First-principles data

1. HfTaC2 (space group P4/mmm): optB88-vdW C13 116.2 GPa, C33 615.8 GPa, C44 189.6 GPa, Poisson's ratio (Voigt–Reuss–Hill average) 0.201, longitudinal wave velocity of the polycrystalline aggregate 6.433 km s⁻¹, isotropic aggregate VS 3.935 km s⁻¹
2. Al4P3N (space group P-43m): DFT (PBE) C44 73.89 GPa, Poisson's ratio (Voigt–Reuss–Hill average) 0.253, Vickers hardness HV from an empirical formula 8.713 GPa, longitudinal wave velocity of the polycrystalline aggregate 8.332 km s⁻¹, isotropic aggregate VS 4.793 km s⁻¹, Debye temperature ΘD from the average sound velocity 607.5 K
3. MoIr (space group P-6m2): DFT (PBE) E_form -0.21 eV atom⁻¹
4. HfSiO4 (space group P-421m), at 5 GPa: r2SCAN meta-GGA hole eff. mass (directional harmonic avg.) 2.104 m0
5. TiZr2Se6 (space group R-3): PET-MAD-S 1.6 (machine-learned potential) (remark: doubtful: it includes the strain energy of another functional's geometry) E_form -1.46 eV atom⁻¹
6. Sr2SnPbO6 (space group P4/mmm): DFT (PBE) (remark: without LO-TO splitting) maximum zone-center phonon frequency (no LO-TO splitting) 674 1/cm
7. ZrSnS3Se (space group P3m1), -3.6% biaxial strain in the (0001) plane, other dimensions held: PBE+D3(BJ) strain energy per atom 31.43 meV/atom, avg. in-plane stress (+ = tension) -6.216 GPa
8. W2S3Se (space group P-3m1), +2.4% biaxial strain in the (0001) plane, other dimensions held: SevenNet-0+D3(BJ) (machine-learned potential) softest optical mode frequency at q = 0 (negative if unstable) 11.94 1/cm
9. epsilon-Fe: EAM (force field) volume 11.7 Å^3/atom; vs measured: Fe (Im-3m): volume 11.64 Å³/atom (10 K, diffraction)
10. Sr2RuSnO6 (space group I4/m), +0.5% biaxial strain in the (100) plane: DFT (PBE) (remark: not the ground state) net magnetization 0.20 μB per atom
11. Cr3MoO12 (space group Pmm2): DFT (PBEsol) volume 13.7 Å^3/atom
12. BiSb3Se3Te3, nanosheet: r2SCAN meta-GGA (remark: doubtful) VBM depth below vacuum 5.66 eV
13. Sr2PbO4 (space group Pbam): PET-OMat-S (machine-learned potential) volume 16.2 Å^3/atom; vs measured: volume 15.47 Å³/atom (diffraction)
14. HgMg7S6Te2 (space group P3m1): DFT (PBEsol) computed Eg 0.40 eV
15. zinc-blende GaP (space group F-43m), at 3 GPa: GLLB-SC computed minimum direct band gap 3.282 eV; vs measured: GaP (zincblende, F-43m) at ambient pressure: smallest direct gap 2.78 eV (300 K, at zone centre)
16. NbWTe4 (space group Pmn21), +2.4% biaxial strain in the (100) plane: DFT (PBE) computed Eg 0.00 eV